formula	symmetry	functional	result	experiment
chalcopyrite CuBSe2	-	GGA-PBE	E_form -0.11 eV/atom	-
Cr2F5	C2/c	r2SCAN+rVV10	atomic volume 12.4 Å^3/atom	volume = 12.85 Å³/atom (diffraction)